## BaSi6N8O (Imm2)
DFT (r2SCAN) results
a: 8.120 Å
b: 9.716 Å
c-axis length: 4.840 Å
crystallographic density Dx: 3.774 g/cc
average nearest-neighbor distance: 1.749 Å
minimum first-shell coordination distance d_min of Ba: 2.808 Å
experiment: a = 8.105, b = 9.678, c = 4.837 Å (single crystal, single-crystal X-ray diffraction, on the paper's own axes)